DFT results

Formula, Symmetry, System, Theory, Remark, Result, experiment
orthorhombic Pd2GeSi, "Pmn21, orthorhombic", -, PBEsol, -, formation energy from the elements -0.56 eV/atom, -
gallium nitride, -, -, LDA, -, computed band gap 1.96 eV, "band gap 3.5 eV (hexagonal, 0 K)"
matlockite-type SrFCl, P4/nmm, -, PBE+D4, -, one-third of the trace of the high-frequency dielectric tensor 2.866; n_∞ (orientational average) 1.693; optical anisotropy Δn (n_e − n_o) -0.018, "electronic permittivity 2.71 (in the basal plane), refractive index 1.651 (tetragonal, at 589 nm, in the basal plane)"
NbSiC2, P63mc, -, PBEsol, -, density 4.962 g/cm3; mean distance to the closest neighbouring atom 1.953 Å; unit-cell edge length a 3.183 Å; c 11.06 Å; avg. NN distance at the Nb site (4 neighbors) 2.071 Å, -
Pb2TiNbO6, P4/mmm, -, PBE, -, average volume per atom 13.1 Å³ per atom, -
cubic barium titanate, -, uniaxially strained by +0.5% along [110], vdW-DF-cx, -, average volume per atom 12.7 Å³ per atom, unstrained BaTiO3 (Pm-3m): volume 12.86 Å³/atom (diffraction)
hexagonal Co6MoW, "P-6m2, hexagonal", uniaxially strained by +1.5% along [11-20], SevenNet-0 (machine-learned potential), -, average volume per atom 11.6 Å³ per atom, -
B2 GaIr, -, -, rSCAN, -, computed band gap 0.00 eV, -
SbSBr, Pnma, -, r2SCAN+rVV10, -, computed band gap 1.94 eV, band gap 2.22 eV (SbSI type)
monoclinic HZO, "Pc, monoclinic", uniaxially strained by -2% along [010], MACE-MPA-0 (machine-learned potential), -, average volume per atom 11.4 Å³ per atom, -
SbAlSe2Te, R3m, on the lattice of SbGaSe2Te, r2SCAN, -, computed band gap 0.53 eV, -
cubic gallium(II) sulfide, "Fm-3m, cubic", -, PBE+D4, -, DOS within ~0.2 eV of E_F 0.412 states/eV per atom; ⟨v_F⟩ 8.856 10⁵ m/s; relative energy vs. the P63/mmc polymorph 181.9 meV/atom, -
orthorhombic MoWO6, "Cmm2, orthorhombic", -, r2SCAN, doubtful, electron band mass 0.44 m_0, -
tetragonal ZnHgMg2O4, "P4mm, tetragonal", [110]–[001] shear strain: +2.4%, PBE+SOC, doubtful, DOS within ~0.2 eV of E_F 0.032 states/eV per atom, -
orthorhombic B4NAs3, "Pmm2, orthorhombic", -, B3LYP, -, computed minimum vertical band gap 1.676 eV, -
trigonal InBSb2, "P3m1, trigonal", at 4.5 GPa, r2SCAN+SOC, -, DOS within ~0.2 eV of E_F 0.208 states/eV per atom; ⟨v_F⟩ 5.069 10⁵ m/s, -